Computed values

trigonal SbAlSe3 [P3m1, trigonal], Ti_Sb, 25% Ti substitution
functional: DFT (LDA)
remark: doubtful: the moment doesn't fit the electron count, so bands are partly filled on this k-mesh
total magnetic moment per cell: 0.777 Bohr magnetons
highest spin moment of any atom: 0.585 Bohr magnetons

tetragonal Sr2H2ClBr [P4mm, tetragonal], neutral V_H, pure-element reservoirs, 24-atom supercell
functional: DFT-PBE
remark: doubtful: it includes the strain energy of another functional's geometry
E_form: 1.4 eV

trigonal PtNi2Si6 [P-3m1, trigonal]
functional: DFT-PBEsol
electronic density of states near the Fermi level (within about 0.2 eV): 0.307 states/eV per atom

tetragonal HfZrGe2O8 [I-4, tetragonal]
functional: DFT-PBE
computed band-gap energy: 4.0 eV

β-indium monoselenide, 2D sheet, layer number N = 1
functional: r2SCAN+rVV10
energy of cleavage: 0.2 J m⁻²

hexagonal Cs2Mg2Br3I3 [P-6m2, hexagonal], neutral V_Mg, supercell of 30 atoms
functional: DFT-PBEsol
computed largest eigenvalue gap in the neighborhood of the Fermi level: 3.447 eV
computed highest occupied to lowest unoccupied eigenvalue gap: 0.000 eV

tetragonal γ-lithium aluminum oxide, (001) surface, t_film = 9.4 Å
functional: HSE06@PBE
computed lowest direct band-gap energy E_dir: 5.515 eV

Mn3Sn [P63/mmc]
functional: DFT (r2SCAN)
highest spin moment of any atom: 2.792 Bohr magnetons
experiment: ordered moment = 3 μB (for Mn, by neutron diffraction)

ScGaAlInO6 [R3], neutral Al-on-In antisite, 40-atom cell
functional: HSE03
computed largest eigenvalue gap in the neighborhood of the Fermi level: 4.818 eV
computed highest occupied to lowest unoccupied eigenvalue gap: 4.818 eV

tetragonal HfNi2Si2 [I4/mmm, tetragonal], Ga_Si, 1-in-10 replacement
functional: DFT (LDA)
remark: doubtful: it includes the strain energy of another functional's geometry
substitutional energy: 1.0 eV

CuPt-ordered In0.5Ga0.5Sb, (11-20) surface, t_film = 6.8 Å
functional: DFT (LDA)
remark: doubtful: it includes the strain energy of another functional's geometry
surface energy per unit area: 0.6 J m⁻²

cubic ordered Cd0.75Hg0.25Te [Pm-3m, cubic]
functional: PET-OMat-S (machine-learned potential)
volume per atom: 29 Å³/atom

rhombohedral BiSbTe3 [R3m, rhombohedral], 2D sheet, 2-layer
functional: r2SCAN+D4
hole conductivity effective mass (directional harmonic mean): 0.728 m₀

monoclinic Sn4S6TeSe [Pm, monoclinic]
functional: DFT (LDA)
formation energy per atom: -0.5 eV per atom

orthorhombic Ir2PtCu2Al3 [Cmm2, orthorhombic], Fe_Pt, 1-in-4 replacement
functional: DFT-PBE
cell length a: 5.391 Å
lattice parameter b: 7.598 Å
cell length c: 5.413 Å
average of the 12 shortest interatomic distances from the doping site: 2.677 Å
relative variation of the volume per atom: -0.377 %

hexagonal ordered Pt2Ge1.5Si1.5 [P-6m2, hexagonal], neutral V_Ge (7-fold site), supercell of 30 atoms
functional: PW91
electronic density of states near the Fermi level (within about 0.4 eV): 0.334 states/eV per atom

LaScGe [I4/mmm], (100) surface, 8.6 Å film
functional: DFT (r2SCAN)
mean NN distance: 2.931 Å
film thickness (nucleus to nucleus): 7.317 Å
minimum interatomic distance: 2.772 Å

orthorhombic TiCoSi [Pnma, orthorhombic], (100) surface, t_film = 6.1 Å
functional: DFT-PBE
mean NN distance: 2.311 Å
film thickness (nucleus to nucleus): 5.843 Å
minimum interatomic distance: 2.196 Å

orthorhombic TiWSi4 [Amm2, orthorhombic], (010) surface, t_film = 6.7 Å
functional: DFT (r2SCAN)
electronic density of states near the Fermi level (within about 0.2 eV): 0.540 states/eV per atom

zincblende Si0.5Ge0.5, (110) surface, hydrogen-terminated film, 5.9 Å thick
functional: DFT-PBE
VBM depth below vacuum: 4.7 eV

Pt2Ga3 [P-3m1], (0001) surface, 10.5 Å film
functional: DFT-PBE
remark: doubtful
electronic density of states near the Fermi level (within about 0.2 eV): 0.234 states/eV per atom

romarchite (tin monoxide), 2D sheet, 2-layer
functional: DFT (LDA)
E_vac − E_CBM: 3.6 eV
experiment: SnO (P4/nmm): electron affinity = 3.8 eV (printed film about 4 nm thick, UPS)

orthorhombic TiMo [Cmme, orthorhombic]
functional: EAM (force field)
volume per atom: 17 Å³/atom

TiN (titanium nitride), Cl_N, 1-in-16 replacement
functional: MACE-MPA-0 (machine-learned potential)
substitutional energy: 4.0 eV

cubic MoSi [P213, cubic], (001) surface, t_film = 7.3 Å
functional: DFT (r2SCAN)
workfunction: 4.2 eV

orthorhombic Ta2O5 (tantala) [Pbam, orthorhombic]
functional: hybrid DFT (HSE06)
computed largest eigenvalue gap in the neighborhood of the Fermi level: 4.439 eV
computed highest occupied to lowest unoccupied eigenvalue gap: 4.439 eV
experiment: Ta2O5 (phase not stated): band gap = 4.0 eV (n-type)

monoclinic PdPtTe2 [C2/m, monoclinic]
functional: DFT-PBE
electronic density of states near the Fermi level (within about 0.2 eV): 0.519 states/eV per atom

tetragonal ordered Sc0.5In0.5N [P4/mmm, tetragonal], O_N (next to 2 In and 4 Sc), 1-in-16 replacement
functional: DFT-PBEsol
substitutional energy: -2.5 eV

ZrTi2N3 [P-3m1], (10-10) surface, 5.3 Å film
functional: PET-OMAD-S (machine-learned potential)
surface energy per unit area: 3.0 J m⁻²

orthorhombic Al2HfO5 [Cmcm, orthorhombic]
functional: DFT-PBE
remark: doubtful: it includes the strain energy of another functional's geometry
formation energy per atom: -3.2 eV per atom

monoclinic Sn2PtS3Se3 [Cm, monoclinic], 2D sheet, layer number N = 1
functional: DFT-PBE
remark: doubtful
E_vac − E_CBM: 4.8 eV

trigonal K2PtC2 [P-3m1, trigonal], (11-20) surface, t_film = 10.2 Å
functional: DFT-PBEsol
VBM depth below vacuum: 2.4 eV